DFT results

When CdGaSbS (R3m) is calculated with r2SCAN, the formation energy is -0.5 eV per atom.

We ran PBEsol+D3(BJ) on selenium dioxide (Aea2) and found that its volume per atom is 15 Å^3/atom. As measured, SeO2 (P42/mbc) has a volume of 14.65 Å³/atom (173 K, diffraction).

We ran PBEsol on CaLaPt4 (Immm) and found that its volume per atom is 22 Å^3/atom.

When MgYAlSn2 (P3m1) (on the lattice of MgYAlGe2) is calculated with vdW-DF3-opt1, the average DOS within approximately ±0.2 eV of the Fermi level is 0.189 states/eV per atom.

We ran r2SCAN on AgZn2InO4 (I-42m) and found that its a-axis lattice constant is 4.758 angstrom, its c-axis length is 9.728 angstrom, its volumetric mass density is 6.296 g/cm^3 and its nearest-neighbor distance averaged over all atoms is 2.033 angstrom.

We ran optB88-vdW on Sr2CN2F2 (P-3m1) (under uniaxial strain of +0.5% in the [1-100] direction) and found that its wavenumber of the lowest-lying optical phonon at the Brillouin zone centre (negative if imaginary) is 68.22 cm^-1.

We ran SevenNet-l3i5 (machine-learned potential) on BaMoAsO6 (P312) and found that its wavenumber of the lowest-lying optical phonon at the Brillouin zone centre (negative if imaginary) is 55.61 cm^-1.

We ran DD-RSH-CAM on YFI2 (P63/mmc) (+3% (11-20) biaxial strain, out-of-plane dimension fixed) and found that its computed E_gap is 4.7 eV.

When Ti3MoC2As2 (P3m1) is calculated with PBEsol+SOC, the average DOS within approximately ±0.2 eV of the Fermi level is 0.241 states/eV per atom.

We ran PET-OMat-S (machine-learned potential) on Mg4HfSnO8 (F-43m) and found that its G_VRH is 59.73 GPa, its aggregate Young's modulus Y (VRH) is 158.1 GPa, its elastic constant C11 is 187.7 GPa, its elastic constant C12 is 130.2 GPa, its elastic constant C44 is 97.09 GPa and its Poisson's ratio ν_H in the Hill approximation is 0.324.

When Ca2LaTaO6 (C2/m) is calculated with HSE06, the computed smallest direct gap is 4.830 eV.

We ran PET-OMAD-S (machine-learned potential) on TiRu2IrAl2 (Cmmm) and found that its wavenumber of the lowest-lying optical phonon at the Brillouin zone centre (negative if imaginary) is 122.1 cm^-1.

We ran HSE06 on Cd3SnSeTe3 (R3m) and found that its computed E_gap is 1.2 eV.

When Mg2TeSe (P-4m2) is calculated with r2SCAN, the G_VRH is 15.64 GPa, the aggregate Young's modulus Y (VRH) is 41.90 GPa, the highest Γ-point phonon frequency of the simulation cell is 308.0 cm^-1, the formation energy referenced to the F-43m phases of MgTe and MgSe is 21.28 meV/atom, the Poisson's ratio ν_H in the Hill approximation is 0.339 and the polycrystalline P-wave velocity is 4.250 km s⁻¹.

When Mg6ZnCd3 (Cm) is calculated with rev-vdW-DF2 (remark: doubtful: it includes the strain energy of another functional's geometry), the formation energy referenced to the Immm phases of Mg3Zn2 and Mg3Cd2 is 6.675 meV/atom.

We ran PBEsol on HfW2N (Cmmm) and found that its formation energy is -0.4 eV per atom.

We ran r2SCAN on magnesium orthosilicate (I-42d) (under 1.5 GPa) and found that its volume per atom is 11 Å^3/atom. Experiment gives Mg2SiO4 (Pnma) at ambient pressure a volume of 10.36 Å³/atom (295 K, diffraction).

When RbBa2TaO5 (Immm) (+0.8% isotropic strain within the (010) plane) is calculated with evGW0@PBEsol, the computed E_gap is 4.8 eV.

When YSc2In2N5 (R-3m) (-0.75% isotropic strain within the (0001) plane) is calculated with r2SCAN, the volume per atom is 12 Å^3/atom.

When Ba3CoO6 (C2/m) is calculated with HSE06, the highest spin moment of any atom is 1.711 μ_B.

We ran v2-sregTM on Nb3Co2In3 (P-62m) and found that its average DOS within approximately ±0.2 eV of the Fermi level is 0.380 states/eV per atom, its spin polarization near E_F is -18.81 % and its highest spin moment of any atom is 1.027 μ_B.

We ran PET-OMAD-S (machine-learned potential) on CsAgAsCl6 (C2) (under uniaxial strain of -0.5% in the [001] direction) (remark: without LO-TO splitting) and found that its maximum zone-center phonon frequency (no LO-TO splitting) is 274 cm^-1.

We ran vdW-DF3-opt2 on InAl4N2P3 (R3m) (+3% biaxial strain in the (10-10) plane) and found that its volume per atom is 18 Å^3/atom.

We ran LDA on bismuth oxyselenide (I4/mmm) and found that its volume per atom is 18 Å^3/atom. Experimentally, it has a volume of 18.49 Å³/atom (diffraction).